crystal, space group, case, method, volume [Å³ per atom], measured
Ca7Mn8Si17O48, P1, -, r2SCAN+U, 11.7, -
Rb12Zn17GeS24, P1, NM calculation, DFT (r2SCAN), 24.3, -
ordered Hg1.5Cd0.5In1.5Ga1.5Sn2P7, C2, -, r2SCAN+rVV10, 24.0, -
LuCo2Si2, I4/mmm, -, DFT (r2SCAN), 13.9, -
Heusler Fe2VGa, -, -, r2SCAN+rVV10, 12.0, -
D022 TaNi3, -, -, DFT (r2SCAN), 12.0, volume = 12.26 Å³/atom (diffraction)
Ag5Nb8O24, P222, -, DFT (r2SCAN), 12.7, -
Lu4Mn4B13C3, Pm, -, DFT (r2SCAN), 9.1, -
In2Te, Immm, -, DFT (PBEsol), 33.1, -
PbCu2O2, C2/c, -, DFT (PBEsol), 14.6, volume = 15.08 Å³/atom (diffraction)
Ba7Si21N32, Pm, -, DFT (r2SCAN), 12.5, -
CuPS3, P42/mnm, -, r2SCAN+rVV10, 25.8, -